* inverse perovskite InLa$_{3}$O: sX-LDA density of electronic states g(E) within roughly 0.2 eV on either side of the Fermi level 0.381 states/eV per atom
* SrHg (space group Pm-3m): DFT-PBEsol crystallographic density D$_{x}$ 7.937 g cm⁻³, average nearest-neighbor distance 3.396 Å, a 3.921 Å, average distance from the Hg site to its 8 nearest neighbors 3.396 Å; vs expt.: a = 3.922 Å (diffraction)
* B$_{2}$Ta$_{2}$V (space group P4/mbm, No. 127): DFT-r2SCAN V/N 11.6 A^3/atom
* AlGa$_{2}$O$_{6}$Sc (space group C2/m, No. 12): revTPSS theoretical bandgap energy 1.91 eV
* ordered Cd$_{0.25}$Hg$_{0.25}$Zn$_{0.5}$Se (space group Amm2, No. 38): Stillinger-Weber (force field) V/N 25.2 A^3/atom
* IrLa$_{2}$Mg$_{4}$Pd (space group Amm2, No. 38): r2SCAN+SOC (remark: doubtful: it includes the strain energy of another functional's geometry) formation energy from the elements -0.51 eV per atom
* Cu$_{2}$InPdSn$_{8}$ (space group I4/mmm, No. 139): DFT-PBEsol density of electronic states g(E) within roughly 0.4 eV on either side of the Fermi level 0.461 states/eV per atom, elastic modulus C$_{11}$ 82.07 GPa, elastic modulus C$_{12}$ 58.94 GPa, elastic modulus C$_{13}$ 56.51 GPa, elastic modulus C$_{33}$ 93.49 GPa, elastic modulus C$_{44}$ -1.96 GPa
* InAl2As3 (space group Imm2), at 4 GPa: DFT-PBEsol min. optical phonon freq. at Γ (imag. as negative) 59.36 cm⁻¹, lattice thermal conductivity (κ$_{xx}$ + κ$_{yy}$ + κ$_{zz}$)/3 at 300 K 17.75 W m-1 K-1, direction-averaged lattice contribution to the thermal conductivity at 300 K with every element isotopically pure 17.77 W m-1 K-1
* FeGaRhZr (space group F$\bar{4}$3m, No. 216), at 12 GPa: MS-B86bl V/N 13.8 A^3/atom
* D022 tantalum trialuminide: DFT-PBEsol (remark: doubtful) phonon-limited in-plane resistivity ρ$_{ab}$ at 300 K 24.63 μΩ cm, phonon-limited resistivity along the c axis at 300 K 23.81 μΩ cm, λ$_{e}$-ph 0.133, electron mean free path λ (300 K) 29.51 nm; vs expt.: resistivity 141.9 μΩ cm
* Cu2InGaSe2S2 (space group Fmm2): DFT (LDA) theoretical bandgap energy 0.17 eV; vs expt.: Cu2InGaSe2S2 (alloy, I-42d): band gap 1.56 eV (nanostructure, 295 K, optical absorption)
* As$_{8}$Ga$_{9}$N (space group P31m, No. 157), +1.6% biaxial strain in the (10-10) plane: GFN1-xTB (tight binding) V/N 23.1 A^3/atom